Lattice constant a, by material and method

MnPt2Al (Fm-3m). Calculations give 6.195 Å with DFT (PBE) and 6.131 Å with DFT (PBEsol). Measurements give 6.24 Å (L21, 298 K, some L10 also present).

FeBr2 (P-3m1). Calculations give 3.677 Å with rev-vdW-DF2, 3.731 Å with DFT (PBE), 3.76 Å with DFT (r2SCAN), 3.795 Å with hybrid DFT (HSE06) and 3.562 Å with DFT (LDA). Experiment gives 3.772 Å (CdI2 type), 3.74 Å (CdI2 type) and 3.748 Å (C6).

Nb5Ga3 (I4/mcm). Calculations give 10.3 Å with PBE0, 10.24 Å with DFT (PBEsol), 10.17 Å with DFT (LDA), 10.36 Å with DFT (PBE) and 10.31 Å with DFT (r2SCAN). Experiment gives 10.301 Å (diffraction structure refinement).

Ir3Ge7 (Im-3m). Calculations give 8.708 Å with DFT (r2SCAN). In the lab it is 8.752 Å (Ir3Sn7 type) and 8.735 Å (D8f).

Mn5B2P (I4/mcm). Calculations give 5.505 Å with DFT (PBE). In the lab it is 5.54 Å (powder) and 5.533 Å (295 K, X-ray powder diffraction).

Ti2FeRh5B2 (P4/mbm). Calculations give 9.093 Å with DFT (r2SCAN) and 9.056 Å with DFT (PBE). Experiment gives 9.083 Å (298 K).

CaPd3O4 (Pm-3n). Calculations give 5.769 Å with DFT (r2SCAN) and 5.728 Å with DFT (PBEsol). In the lab it is 5.747 Å (NaxPt3O4 type, X-ray powder diffraction).

UCr4C4 (I4/m). Calculations give 7.864 Å with DFT (PBEsol). Measurements give 7.936 Å (X-ray diffraction).

ordered ReO3-type FeZrF6. Calculations give 8.092 Å with DFT (PBEsol) and 8.109 Å with DFT (r2SCAN). In the lab it is 8.086 Å (ordered ReO3 type, cubic, 298 K).

Tl2HgSiTe4 (I-42m). Calculations give 8.326 Å with DFT (PBEsol), 8.552 Å with DFT (r2SCAN) and 8.561 Å with hybrid DFT (HSE06). Experiment gives 8.393 Å (powder, X-ray diffraction).

PaIr3 (Pm-3m). Calculations give 4.063 Å with DFT (r2SCAN). In the lab it is 4.047 Å (diffraction).

AuTl2 (I4/mcm). Calculations give 7.339 Å with DFT (r2SCAN), 7.192 Å with DFT (PBEsol) and 7.453 Å with DFT (PBE). Measurements give 7.26 Å (diffraction).